Calculated properties

Q: What does DFT (PBEsol) give for Co6Pd2FeNi [Amm2]?
A: The a-axis lattice constant is 4.058 Å, the lattice constant b is 2.548 Å, the c-axis length is 22.21 Å, the density is 9.848 g/cm3 and the average nearest-neighbour interatomic distance is 2.452 Å.

Q: What does hybrid DFT (HSE06) give for tetragonal cesium lead bromide?
A: The a-axis lattice constant is 8.272 Å, the c-axis length is 6.034 Å, the density is 4.663 g/cm3, the average nearest-neighbour interatomic distance is 3.158 Å, the smallest first-neighbour distance of lead is 3.008 Å and the distance from Pb to its farthest first-shell neighbor is 3.017 Å.
As measured, CsPbBr3 (orthorhombic, Pnma) has a density of 4.87 g/cm³ (300 K).

Task: estimate the DFT (PBEsol) result for TaY6O12 [R-3].
Answer: a-axis lattice constant 9.728 Å, c-axis length 9.251 Å, density 5.955 g/cm3 and average nearest-neighbour interatomic distance 2.123 Å

Task: estimate the DFT (r2SCAN) result for Cu3V [Fm-3m].
Answer: a-axis lattice constant 5.753 Å, density 8.429 g/cm3, average nearest-neighbour interatomic distance 2.491 Å and shortest Cu–X distance (X any atom) 2.491 Å

Q: What does DFT (PBEsol) give for FeCo3Pd3 [Cm]?
A: The a-axis lattice constant is 8.621 Å, the lattice constant b is 2.641 Å, the c-axis length is 7.733 Å, the density is 10.44 g/cm3, the average nearest-neighbour interatomic distance is 2.523 Å and the β (conventional cell) is 94.56 °.

Q: What does DFT (r2SCAN) give for Ir3Si2 [P-3m1] (ε_biax = +1% in the (0001) plane)?
A: The a-axis lattice constant is 4.025 Å, the c-axis length is 5.086 Å, the density is 14.73 g/cm3, the average nearest-neighbour interatomic distance is 2.434 Å, the smallest first-neighbour distance of silicon is 2.407 Å and the distance from Si to its farthest first-shell neighbor is 2.677 Å.
As measured, unstrained Ir3Si2 (hexagonal, P63/mmc) has a density of 15.22 g/cm³.

Q: What does DFT (r2SCAN) give for Pt4Ru4Mo4W3Ta [Immm] (ε_biax = -4.5% in the (001) plane)?
A: The a-axis lattice constant is 7.472 Å, the lattice constant b is 7.477 Å, the c-axis length is 8.168 Å, the density is 16.75 g/cm3, the average nearest-neighbour interatomic distance is 2.630 Å and the smallest first-neighbour distance of tungsten is 2.612 Å.

Q: What does DFT (r2SCAN) give for OsBa2P2 [I4/mmm]?
A: The a-axis lattice constant is 4.623 Å, the c-axis length is 14.55 Å, the density is 5.626 g/cm3, the average nearest-neighbour interatomic distance is 2.626 Å, the smallest first-neighbour distance of osmium is 2.203 Å and the distance from Os to its farthest first-shell neighbor is 2.203 Å.

Q: What does DFT (r2SCAN) give for lakargiite (calcium zirconate) (-1.6% uniaxial strain parallel to [010])?
A: The a-axis lattice constant is 5.798 Å, the lattice constant b is 7.894 Å, the c-axis length is 5.611 Å, the density is 4.637 g/cm3, the average nearest-neighbour interatomic distance is 2.139 Å and the smallest first-neighbour distance of oxygen is 2.083 Å.
In experiments on CaZrO3 (perovskite, Pnma), a = 4.02 Å (pseudocubic cell, on the paper's own axes). In experiments on unstrained CaZrO3 (perovskite type, Pnma), the density is 4.621 g/cm³ (X-ray cell volume).

Task: estimate the hybrid DFT (HSE06) result for Ba3Sn2O7 [Cmmm].
Answer: a-axis lattice constant 4.136 Å, lattice constant b 22.89 Å, c-axis length 4.074 Å, density 6.558 g/cm3, average nearest-neighbour interatomic distance 2.248 Å and smallest first-neighbour distance of barium 2.814 Å

Task: estimate the DFT (r2SCAN) result for lanthanum antimonide (LaSb) [P4/mmm].
Answer: a-axis lattice constant 4.192 Å, c-axis length 3.471 Å, density 7.095 g/cm3 and average nearest-neighbour interatomic distance 3.435 Å

Q: What does DFT (r2SCAN) give for IrRuTaMg [F-43m]?
A: The a-axis lattice constant is 6.238 Å, the density is 13.64 g/cm3 and the average nearest-neighbour interatomic distance is 2.701 Å.

Q: What does DFT (r2SCAN) give for TaNb6WC4 [P3m1] (at 2 GPa)?
A: The a-axis lattice constant is 3.113 Å, the c-axis length is 19.65 Å, the density is 9.769 g/cm3, the average nearest-neighbour interatomic distance is 2.177 Å, the smallest first-neighbour distance of tantalum is 2.179 Å and the distance from Ta to its farthest first-shell neighbor is 2.179 Å.

Q: What does DFT (r2SCAN) give for GaAl3P4S12Se4 [P1] (ε_biax = +0.5% in the (001) plane)?
A: The a-axis lattice constant is 8.067 Å, the lattice constant b is 8.892 Å, the c-axis length is 9.912 Å, the density is 2.825 g/cm3, the average nearest-neighbour interatomic distance is 2.116 Å and the smallest first-neighbour distance of aluminum is 2.273 Å.

Task: estimate the PBE+U result for Sn3AlZr2Gd3 [P6_3/mcm].
Answer: a-axis lattice constant 9.175 Å and c-axis length 6.202 Å

Q: What does DFT (r2SCAN) give for HfGaAlMgO6 [R3]?
A: The a-axis lattice constant is 5.079 Å, the c-axis length is 13.54 Å, the density is 6.512 g/cm3 and the average nearest-neighbour interatomic distance is 1.930 Å.

Task: estimate the rev-vdW-DF2 result for silver tricyanomethanide (AgC4N3) [Ima2].
Answer: a-axis lattice constant 7.896 Å, lattice constant b 9.732 Å, c-axis length 6.373 Å, density 2.684 g/cm3, average nearest-neighbour interatomic distance 1.316 Å and smallest first-neighbour distance of nitrogen 1.169 Å
Experiment gives it a = 8.008, b = 10.072, c = 6.228 Å (single crystal, 250 K, single-crystal X-ray diffraction, on the paper's own axes).

Task: estimate the r2SCAN+D3(BJ) result for ZrSnPt3Se10 [P3m1] (+0.8% biaxial strain in the (0001) plane).
Answer: a-axis lattice constant 3.785 Å, c-axis length 27.73 Å, density 7.650 g/cm3, average nearest-neighbour interatomic distance 2.593 Å, smallest first-neighbour distance of zirconium 2.688 Å and distance from Zr to its farthest first-shell neighbor 2.695 Å

Task: estimate the rev-vdW-DF2 result for VMo3S8 [P-6m2] (ε_biax = -1.5% in the (0001) plane).
Answer: a-axis lattice constant 3.119 Å, c-axis length 24.55 Å, density 4.779 g/cm3, average nearest-neighbour interatomic distance 2.384 Å, smallest first-neighbour distance of sulfur 2.339 Å and distance from S to its farthest first-shell neighbor 2.399 Å

Q: What does DFT (r2SCAN) give for Cu4Ru2NbTa [Pmm2]?
A: The a-axis lattice constant is 3.644 Å, the lattice constant b is 3.902 Å, the c-axis length is 7.681 Å, the density is 11.10 g/cm3, the average nearest-neighbour interatomic distance is 2.596 Å and the smallest first-neighbour distance of tantalum is 2.534 Å.

Task: estimate the hybrid DFT (HSE06) result for magnesium orthotitanate (Mg2TiO4) [Imma] (ε_biax = -0.8% in the (010) plane).
Answer: a-axis lattice constant 5.825 Å, lattice constant b 12.10 Å, c-axis length 8.381 Å, density 3.609 g/cm3, average nearest-neighbour interatomic distance 1.892 Å and smallest first-neighbour distance of titanium 1.799 Å
In the lab, unstrained Mg2TiO4 (spinel, Fd-3m) shows a density of 3.53 g/cm³ (X-ray density).

Q: What does r2SCAN+rVV10 give for SnBr2 [Pnma] (-3% uniaxial strain along [001])?
A: The a-axis lattice constant is 8.733 Å, the lattice constant b is 4.202 Å, the c-axis length is 10.13 Å, the density is 4.974 g/cm3, the average nearest-neighbour interatomic distance is 2.818 Å and the smallest first-neighbour distance of tin is 2.792 Å.
Experiment gives SnBr2 (Pnma) a = 8.394, b = 4.237, c = 10.525 Å (X-ray powder diffraction, on the paper's own axes). Experiment gives unstrained SnBr2 (Pnma) a density of 4.92 g/cm³.

Q: What does DFT (r2SCAN) give for Co2Zr8N [C2/m] (+2.4% uniaxial strain parallel to [010])?
A: The a-axis lattice constant is 15.98 Å, the lattice constant b is 3.373 Å, the c-axis length is 7.816 Å, the density is 6.823 g/cm3, the average nearest-neighbour interatomic distance is 2.451 Å and the smallest first-neighbour distance of zirconium is 2.262 Å.

Q: What does DFT (r2SCAN) give for AgCu2PTe4 [Fmm2]?
A: The a-axis lattice constant is 8.681 Å, the lattice constant b is 8.684 Å, the c-axis length is 11.47 Å, the density is 5.964 g/cm3 and the average nearest-neighbour interatomic distance is 2.572 Å.